Computed values

compound	symmetry	case	functional	remark	ω$_{max}$(Γ) [1/cm]	observed
ZrTiPd	P4/mmm	-	HSE06	without LO-TO splitting	294	-
MoPt6Zn	P4/mmm	-	HSE06	without LO-TO splitting	212	-
Na$_{2}$YLiI$_{5}$Br	P1	-	r²SCAN	without LO-TO splitting	217	-
MgHfO$_{3}$ (magnesium hafnate)	R$\bar{3}$	-	PBEsol	without LO-TO splitting	660	-
V$_{2}$MoN$_{3}$	R32	-	PET-MAD-S 1.6 (machine-learned potential)	without LO-TO splitting	625	-
Ca$_{2}$HfSe$_{4}$	I4/mmm	-	PBEsol	without LO-TO splitting	269	-
chalcopyrite AuInTe$_{2}$	-	-	r²SCAN	without LO-TO splitting	164	-
Cs$_{2}$PbCl$_{4}$Br$_{2}$	I4/mmm	-	PET-MAD-S 1.6 (machine-learned potential)	without LO-TO splitting	252	-
ZrV$_{4}$W	F$\bar{4}$3m	-	r²SCAN	without LO-TO splitting	337	-
Cd$_{3}$Hg$_{2}$S$_{4}$Te	Imm2	P = 1 GPa	r²SCAN	without LO-TO splitting	274	-
HgCd$_{2}$SSe$_{2}$	P3m1	-	r²SCAN	without LO-TO splitting	215	-
Al4CO4	Cmc21	-	r²SCAN	without LO-TO splitting	919	-
zircon-type lutetium orthovanadate	I4$_{1}$/amd	P = 6 GPa	LDA	without LO-TO splitting	960	LuVO4 (I41/amd) at ambient pressure: highest zone-centre phonon = 901 cm⁻¹ (Raman)
Rb$_{2}$SeCl$_{4}$IBr	I4mm	-	r²SCAN	without LO-TO splitting	264	-
Sc$_{4}$Mo$_{4}$Sn$_{3}$Ge	I4mm	fixed Sc$_{4}$Nb$_{4}$Sn$_{3}$Ge cell	r²SCAN	without LO-TO splitting	234	-
LiBO2	Cc	-	PBEsol	without LO-TO splitting	1471	-